Simulation summary

crystal & space group & case & method & remark & result & lab value \\
\hline
TaSbO5 & C2/m & neutral tantalum vacancy, 28-atom supercell & r2SCAN meta-GGA & - & largest atomic spin magnetic moment 0.897 μB & - \\
Cd3Hg2S5 & R3m & neutral Cd vacancy (site 3 of 3), 30-atom cell, from the pure elements & DFT (PBEsol) & - & formation energy 3.67 eV & - \\
ZrSnTe4 & P2/m & 2D form, 2-layer slab & PBE+D3(BJ) & - & workfunction 5.18 eV & - \\
(001) cristobalite-type GeO2 surface & P4_12_12 & 9.0 Å thick film & DFT (PBE) & doubtful: it includes the strain energy of another functional's geometry & surface energy 1.46 J m⁻² & - \\
(0001) FeCo2 surface & P-3m1 & 12.3 Å thick film & DFT (PBE) & - & surface energy 2.24 J m⁻² & - \\
(110) NbP surface & I4_1md & 8.2 Å thick film & revTPSS & - & E_vac − E_CBM 3.88 eV & - \\
Mg2PCl & P3m1 & - & GLLB-SC & - & calculated electronic band gap 3.80 eV & - \\
ordered VTa0.5Nb0.5O4 & C222 & - & DFT (PBEsol) & - & V/N 12.0 Å³ per atom & - \\
TaMoS2Se2 & P3m1 & neutral sulfur vacancy (next to 3 Mo), 24-site supercell, all Δμ = 0 relative to the elemental phases & DFT-LDA & doubtful: it includes the strain energy of another functional's geometry & formation energy 3.93 eV & - \\
(0001) Cr2CN surface & P-3m1 & 8.1 Å thick film & r2SCAN meta-GGA & doubtful & workfunction 4.15 eV & - \\
TiS2 & Pca21 & (100) surface, 12.2 Å film & r2SCAN meta-GGA & - & surface energy 0.78 J m⁻² & - \\
(11-20) In2GaTe2Se surface & P3m1 & 8.4 Å thick film & DFT (PBEsol) & - & surface energy 0.30 J m⁻² & - \\
(11-20) Si2CGe surface & P3m1 & 3.4 Å thick film & DFT (PBEsol) & - & ⟨d_NN⟩ 1.920 angstrom; separation of the film's two opposite outermost atomic planes 2.865 angstrom; shortest interatomic distance d_min 1.766 angstrom & - \\
Ca2NH & P-3m1 & - & DFT (PBE) & - & V/N 16.4 Å³ per atom & Ca2NH (Fd-3m): volume = 16.28 Å³/atom (293 K, diffraction) \\
ordered In0.4Al0.6P & Imm2 & - & r2SCAN meta-GGA & - & V/N 22.5 Å³ per atom & - \\
RuCoNiGe6 & Imm2 & (110) surface, 9.8 Å film & DFT (PBEsol) & - & density of states N(E) averaged over approximately E_F ± 0.2 eV 0.611 states/eV per atom & - \\
CoSn2 & - & (101) thin film, thickness ≈ 8 Å & r2SCAN meta-GGA & - & density of states N(E) averaged over approximately E_F ± 0.2 eV 0.628 states/eV per atom & - \\
(11-20) In2GaAs2Sb surface & P3m1 & 8.6 Å thick film & DFT (PBEsol) & - & surface energy 0.44 J m⁻² & - \\
YSc2InN4 & I-4m2 & neutral Sc vacancy (site 1 of 2), under +2.25% of biaxial strain in the (001) plane, 32-atom cell, from the pure elements & DFT (PBEsol) & - & formation energy 9.00 eV & - \\
(110) B2 AuMg surface & Pm-3m & 9.2 Å thick film & DFT (PBEsol) & - & surface energy 0.96 J m⁻² & - \\
BiVC2 & P3m1 & - & vdW-DF-cx & - & density of states N(E) averaged over approximately E_F ± 0.2 eV 0.499 states/eV per atom & - \\
(110) MnS surface & Fm-3m & 8.5 Å thick film & DFT-LDA & - & ⟨d_NN⟩ 2.335 angstrom; separation of the film's two opposite outermost atomic planes 6.878 angstrom; shortest interatomic distance d_min 2.304 angstrom & - \\
Al5GaN6 & P31m & - & DFT (PBEsol) & - & a 5.412 angstrom; length of lattice vector c 5.029 angstrom & - \\
(11-20) ordered MgS0.6Se0.4 surface & R3m & 6.2 Å thick film & PET-OMat-S (machine-learned potential) & - & surface energy 0.51 J m⁻² & - \\